DFT results

* indium metal, slab cut parallel to the (001) plane, thickness ≈ 13 Å, Sn substituted for the outermost In: DFT-PBE mean density of states in a window of roughly ±0.2 eV centred on E_F 0.354 states/eV per atom
* VWCN (R3m), (11-20) surface, 7.6 Å film: DFT-r2SCAN mean density of states in a window of roughly ±0.2 eV centred on E_F 0.557 states/eV per atom
* Fe2VN3 (P3m1), (11-20) surface, 4.5 Å film: DFT-PBEsol (remark: doubtful) mean density of states in a window of roughly ±0.2 eV centred on E_F 0.618 states/eV per atom, spin polarization ratio near the Fermi energy -20.80 %, max. atomic spin moment m_s 1.201 μB
* TaSi (P63/mmc), (0001)-oriented surface, t_film = 19.7 Å: DFT-PBEsol (remark: doubtful) mean density of states in a window of roughly ±0.2 eV centred on E_F 0.561 states/eV per atom
* FeB-type LaSi (Pnma): PBE+D3(BJ) mean density of states in a window of roughly ±0.2 eV centred on E_F 0.861 states/eV per atom
* CoIr, slab cut parallel to the (001) plane, roughly 9 Å in thickness, a {311} face of the cubic parent, outermost iridium substituted with aluminum: DFT-PBEsol (remark: doubtful) mean density of states in a window of roughly ±0.2 eV centred on E_F 1.123 states/eV per atom
* Sn2CuPt, slab cut parallel to the (10-10) plane, thickness ≈ 11 Å, Ge substituted for the outermost Sn: DFT-PBEsol mean density of states in a window of roughly ±0.2 eV centred on E_F 0.498 states/eV per atom
* AgMg (R-3m), (10-10)-oriented surface, t_film = 6.1 Å: DFT-PBEsol (remark: doubtful) mean density of states in a window of roughly ±0.2 eV centred on E_F 0.440 states/eV per atom
* tantalum(IV) selenide (P63/mmc), two-dimensional (2D) nanosheet, 3L: PBE+D3(BJ) mean density of states in a window of roughly ±0.2 eV centred on E_F 0.804 states/eV per atom
* ZnSiBi2 (R3m): PBE+D4 mean density of states in a window of roughly ±0.2 eV centred on E_F 0.267 states/eV per atom, Fermi-surface average of v_F 4.918 10⁵ m/s
* Pt2Mo-type VNi2 (Immm), (010) surface, 8.8 Å film: DFT (LDA) mean density of states in a window of roughly ±0.2 eV centred on E_F 1.235 states/eV per atom
* B19 PtTi: DFT (LDA) mean density of states in a window of roughly ±0.2 eV centred on E_F 1.024 states/eV per atom, Fermi-surface average of v_F 3.360 10⁵ m/s
* Janus PtSSe (P3m1): PBE+D3(BJ) (remark: doubtful) mean density of states in a window of roughly ±0.2 eV centred on E_F 0.151 states/eV per atom
* RuCePO (P4/nmm), (100)-oriented surface, t_film = 4.0 Å: DFT-PBEsol (remark: doubtful) mean density of states in a window of roughly ±0.2 eV centred on E_F 1.340 states/eV per atom
* TiNbGe4 (F222): DFT-r2SCAN mean density of states in a window of roughly ±0.2 eV centred on E_F 0.321 states/eV per atom
* rock-salt titanium mononitride: PW91 mean density of states in a window of roughly ±0.2 eV centred on E_F 0.411 states/eV per atom, Fermi-surface average of v_F 7.193 10⁵ m/s
* hcp Hf (P63/mmc): DFT-PBE mean density of states in a window of roughly ±0.2 eV centred on E_F 0.778 states/eV per atom, Fermi-surface average of v_F 4.010 10⁵ m/s
* HfNbCN (R3m), (11-20) surface, 4.8 Å film: DFT-PBE mean density of states in a window of roughly ±0.2 eV centred on E_F 0.473 states/eV per atom
* Al5In2 (R-3m), (11-20)-oriented surface, t_film = 7.7 Å: DFT-PBE (remark: doubtful) mean density of states in a window of roughly ±0.2 eV centred on E_F 0.399 states/eV per atom
* Cr2In (I4/mmm), (110) surface, 8.5 Å film: DFT-PBEsol mean density of states in a window of roughly ±0.2 eV centred on E_F 0.754 states/eV per atom
* FeCoNi2B2 (Fmm2): DFT-PBE mean density of states in a window of roughly ±0.2 eV centred on E_F 0.871 states/eV per atom, spin polarization ratio near the Fermi energy -38.23 %, max. atomic spin moment m_s 2.106 μB
* rhodium monogermanide (Pnma): DFT-PBE mean density of states in a window of roughly ±0.2 eV centred on E_F 0.486 states/eV per atom
* Si2CGe (R3m): DFT-r2SCAN mean density of states in a window of roughly ±0.2 eV centred on E_F 0.166 states/eV per atom
* HfSTe (P63mc): PBE+D3(BJ) (remark: doubtful) mean density of states in a window of roughly ±0.2 eV centred on E_F 0.280 states/eV per atom
* manganese aluminium boride MAB phase: DFT (LDA) mean density of states in a window of roughly ±0.2 eV centred on E_F 0.537 states/eV per atom, spin polarization ratio near the Fermi energy 22.10 %, max. atomic spin moment m_s 0.405 μB; vs lab value: ordered moment 0.71 μB (for Mn, 1.6 K, neutron powder diffraction)
* B1 niobium(IV) carbide, (001)-oriented surface, t_film = 9.0 Å: DFT-PBE mean density of states in a window of roughly ±0.2 eV centred on E_F 0.409 states/eV per atom
* Mn2BaP2, slab cut parallel to the (101) plane, thickness ≈ 11 Å, As substituted for the outermost P: DFT-PBE mean density of states in a window of roughly ±0.2 eV centred on E_F 0.689 states/eV per atom, spin polarization ratio near the Fermi energy -33.88 %, max. atomic spin moment m_s 3.090 μB
* WGeSi (C2/m): DFT-PBEsol mean density of states in a window of roughly ±0.2 eV centred on E_F 0.161 states/eV per atom
* titanium(II) sulfide, slab cut parallel to the (10-10) plane, thickness ≈ 8 Å, Te substituted for the outermost S: WC mean density of states in a window of roughly ±0.2 eV centred on E_F 1.039 states/eV per atom, spin polarization ratio near the Fermi energy 17.36 %, max. atomic spin moment m_s 0.520 μB
* HfWTe8 (P422), (100) surface, 19.4 Å film: DFT-PBE mean density of states in a window of roughly ±0.2 eV centred on E_F 0.500 states/eV per atom
* MoHfCN (P3m1), (11-20)-oriented surface, t_film = 8.8 Å: DFT-PBE mean density of states in a window of roughly ±0.2 eV centred on E_F 0.561 states/eV per atom
* niobium subcarbide (P-3m1), (10-10)-oriented surface, t_film = 13.6 Å: DFT-PBE mean density of states in a window of roughly ±0.2 eV centred on E_F 0.655 states/eV per atom